[HSE06] Pb2AlTaO6 [Fm-3m], under 1.5 GPa: a = 7.818 Å, calculated density = 9.986 g/cm3, nearest-neighbor distance averaged over all atoms = 2.098 Å, minimum first-shell coordination distance d_min of Pb = 2.764 Å, distance from Pb to its farthest first-shell neighbor = 2.764 Å, ΔV/V0 = -0.769 %
[LDA] CoPt4Ni [P4/mmm] (remark: doubtful: it includes the strain energy of another functional's geometry): formation energy = -0.06 eV per atom
[MGGAC] Na2CdF6 [Fm-3m] (remark: doubtful: a missing or small moment may come from starting with too little spin, or none): average DOS within approximately ±0.2 eV of the Fermi level = 0.755 states/eV per atom
[PBEsol] AlB3As4 [R3m] (remark: without LO-TO splitting): highest Γ-point phonon frequency = 674 cm^-1
[HSE06] NaLuBi2O6 [R3]: formation energy = -1.75 eV per atom
[PET-OMAD-S+D3(BJ) (machine-learned potential)] Ti2Sn3S7Se3 [P3m1], uniaxial strain ∥ [11-20]: -0.75% (remark: doubtful): volume = 20.2 Å3/atom
[r2SCAN+D4] CdSiPBi [I2_12_12_1], uniaxial strain ∥ [010]: +1.2%: E_strained − E_unstrained = 0.617 meV per atom, axial stress under uniaxial loading (tensile positive) = 0.626 GPa
[PBEsol+DMFT] LiFeHf2O6 [R3], at the lattice parameters of LiFeTi2O6: largest lasting magnetic moment of any d shell in the paramagnetic regime = 4.652 μB, largest instantaneous d-shell magnetic moment = 4.685 μB
[rVV10] Te4As3PI4 [P3m1], +2.4% uniaxial strain along [1-100] (remark: without LO-TO splitting): highest Γ-point phonon frequency = 237 cm^-1
[r2SCAN+D3(BJ)] SiO2 [I-42d], uniaxial strain ∥ [110]: +1%: frequency of the lowest Γ-point optical mode (negative values denote imaginary frequencies) = 148.8 cm^-1, mean high-frequency relative permittivity = 2.172, static refractive index n(0) averaged over directions = 1.474; vs expt.: unstrained SiO2 (quartz, P3121): refractive index 1.553 (at 589.3 nm, 293 K); unstrained SiO2 (α-quartz, P3121): electronic permittivity 2.4
[HSE06] SrNiF6 [R-3m], under 12 GPa: volume = 10.8 Å3/atom; vs expt.: SrNiF6 (R-3m) at ambient pressure: volume 12.02 Å³/atom (diffraction)
[HISS+SOC] K2GeCl6 [I4/m], +1.5% shear deformation between [100] and [001]: theoretical smallest valence-to-conduction band gap at the same k-point = 3.920 eV
[AM05] Sn2Bi2Te2S3 [Cm]: volume = 30.0 Å3/atom
[PET-MAD-S 1.6 (machine-learned potential)] Ti2Rh [I4/mmm], +1% biaxial strain parallel to (100): volume = 15.4 Å3/atom
[r2SCAN+rVV10] wurtzite MgTe: relative total energy (R3m phase taken as zero) = -0.46 meV per atom
[r²SCAN] BaGa2O4 [P2_1]: average Ba-site bond length (first coordination sphere) = 2.782 Å
[HSE06+D3(BJ)] NiSe2 [P-3m1]: frequency of the lowest Γ-point optical mode (negative values denote imaginary frequencies) = 145.8 cm^-1
[RPA@r2SCAN] ordered Si0.75Sn0.25 [Pm-3m]: formation energy = 0.75 eV per atom
[r²SCAN] wurtzite InN [P6_3mc], +3% shear deformation between [1-100] and [0001] (remark: without LO-TO splitting): highest Γ-point phonon frequency = 573 cm^-1; vs expt.: InN (F-43m): highest zone-centre phonon 457 cm⁻¹ (film, Raman scattering)
[PBEsol] Cd3AlB8 [P6/mmm]: frequency of the lowest Γ-point optical mode (negative values denote imaginary frequencies) = -68.20 cm^-1
[DD-r2SCANH] Ce2N2Se [P-3m1], -2% biaxial strain parallel to (0001): theoretical smallest valence-to-conduction band gap at the same k-point = 1.763 eV
[PBEsol] CsAlS2 [C2/c]: bulk elastic modulus = 17 GPa
[PET-OMat-S (machine-learned potential)] ordered Sn0.2Ge0.8 [R3m] (remark: metallic, and in good metals electrons carry most of the heat; the lattice part leaves out scattering by electrons, so may be too high): frequency of the lowest Γ-point optical mode (negative values denote imaginary frequencies) = 34.93 cm^-1, average κL at 300 K = 17.21 W/m·K, lattice thermal conductivity κ⊥ (normal to c) at 300 K = 19.80 W/m·K, lattice thermal conductivity in the c direction at 300 K = 12.02 W/m·K, orientation-averaged phonon thermal conductivity at 300 K for isotopically pure material = 18.56 W/m·K
[BEEF-vdW] Hf2Sn3S4Se6 [P3m1]: mh* (harmonic average over directions) = 0.291 m_e